Computed values

Within PBEsol, rock-salt NV [Fm-3m, No. 225] is found to have a bulk modulus of 346 GPa. As measured, NV (B1, Fm-3m) has a bulk modulus of 268 GPa (film on MgO substrate, may not reflect bulk value).

AlN3Ti4 [P6_3/mmc, No. 194] was studied in PET-OMAD, Reuss's bound at 300 K, on a structure that the potential relaxed and DFT didn't, where its bulk modulus equals 183 GPa. As measured, it has a bulk modulus of 216 GPa (powder, synchrotron X-ray diffraction in a diamond anvil cell to 55 GPa).

SeZn (on the r2SCAN structure) was studied in RPA, where its bulk modulus equals 69 GPa. Measurements on it find a bulk modulus of 62 GPa (zincblende, ultrasonic).

Within optB88-vdW, Cr2GaC [P63/mmc] is found to have a bulk modulus of 166 GPa. Measurements on it find a bulk modulus of 188 GPa (powder, synchrotron XRD in a diamond anvil cell to 50 GPa).